DFT-r2SCAN predicts that ordered Mo0.75W0.25O3 in P1 has a volume of 13 Å³ per atom.

PBEsol+D3(BJ) gives the cesium aluminum hydride Cs2AlH5 in P4/mmm a volume of 18 Å³ per atom.

r²SCAN+rVV10 gives the Pd-Sn compound PdSn2 in Pnnm a volume of 22 Å³ per atom. Experiment gives PdSn2 (I41/acd) a volume of 21.37 Å³/atom (diffraction).

DFT-HSE06 predicts that Hg3Mg3S4Se2 in Cm has a volume of 25 Å³ per atom.